Calculated properties

With DFT-PBEsol, we obtain for Li2NiAlO4 (space group C2/m) a computed energy band gap of 0.00 eV.
Calculations on PtNiGeSi (space group Pmn21, #31) (uniaxially strained by +3% along [010]) with LAK yield a density of electronic states g(E) within roughly 0.2 eV on either side of the Fermi level of 0.253 states/eV per atom.
Calculations on NiSi2 (space group Fm-3m, #225) (under biaxial strain of +1.5% in the (111) plane) with CHGNet 0.3.0 (machine-learned potential) yield a strain energy of -2.741 meV/atom and an average in-plane stress (tensile positive) of 0.170 GPa.
Calculations on KNaTa2O6 (space group P4/mmm, #123) (ε_biax = +2.4% in the (110) plane, all other strains zero) with rSCAN yield a computed energy band gap of 2.42 eV.
Calculations on PbSiSb2 (space group R3m, #160) with PBE+D3(BJ) yield a volume of 34.6 Å³/atom.
With PBE+D3(BJ), we obtain for Hg2SeTe (space group P3m1, #156) a formation energy from the elements of -0.10 eV/atom.
Calculations on PbCdSn2S4 (space group C2/m) with DFT (LDA) (remark: without LO-TO splitting) yield a highest phonon wavenumber at q = 0 (without LO–TO splitting) of 241 cm-1.
With DFT-PBE, we obtain for NaMgBO3 (space group C2/c, #15) (uniaxially strained by +0.5% along [100]) a length of lattice vector a of 5.083 Å, a lattice constant b of 8.866 Å, a c of 5.577 Å, a mass density of 2.840 g/cc, a nearest-neighbor distance averaged over all atoms of 1.698 Å and a shortest bond length from Mg to its first coordination sphere of 2.091 Å. Experiment gives NaMgBO3 (C2/c) a = 5.013, b = 8.801, c = 5.528 Å (295 K, powder X-ray diffraction, on the paper's own axes).
Calculations on CoFe4 (space group P-1, #2) (lattice fixed to that of CoCu4) with DFT-PBEsol (remark: doubtful) yield a density of electronic states g(E) within roughly 0.4 eV on either side of the Fermi level of 1.683 states/eV per atom, a spin polarization ratio near the Fermi energy of 6.27 % and a largest local magnetic moment (spin contribution) of 1.971 Bohr magnetons.
Calculations on Mg2CdZn5O8 (space group R3m, #160) (under biaxial strain of +0.75% in the (0001) plane) with DFT-PBE yield a length of lattice vector a of 3.322 Å, a c of 64.96 Å, a mass density of 4.943 g/cc, a nearest-neighbor distance averaged over all atoms of 2.006 Å, a shortest bond length from Mg to its first coordination sphere of 1.989 Å and a longest Mg–neighbour distance in the first coordination sphere of 2.023 Å.
With SevenNet-0 (machine-learned potential), we obtain for Ir2PdNiSi4 (space group Pm, #6) (remark: doubtful: it relaxed to a cell whose proportions differ from the given one's by over 8%) a formation energy from the elements of -0.63 eV/atom.
Calculations on PbSb2O6 (space group R-3m, #166) with DFT-PBE yield a length of lattice vector a of 10.58 Å, a c of 11.28 Å, a mass density of 7.472 g/cc, a nearest-neighbor distance averaged over all atoms of 2.066 Å, a shortest bond length from Pb to its first coordination sphere of 2.422 Å and a longest Pb–neighbour distance in the first coordination sphere of 2.846 Å.
With SevenNet-0 (machine-learned potential), we obtain for HfNiSi (space group F-43m, #216) (under biaxial strain of -3% in the (001) plane) a volume of 15.8 Å³/atom.
With DFT-PBE, we obtain for a two-dimensional (2D) nanosheet of HfSnSSe3 (strained -1.5% along both in-plane axes) a strain energy of 4.552 meV/atom and an average in-plane stress (tensile positive) of -1.195 N/m.
With DFT-PBEsol, we obtain for lautite (CuAsS) (space group Pnma) (remark: doubtful: it includes the strain energy of another functional's geometry) a formation energy from the elements of -0.18 eV/atom. In experiments on it, the formation enthalpy is -0.222 eV per atom (at 298 K, by electromotive force measurements).
With DFT (LDA), we obtain for AuSe (space group Fm-3m, #225) a density of electronic states g(E) within roughly 0.2 eV on either side of the Fermi level of 0.471 states/eV per atom.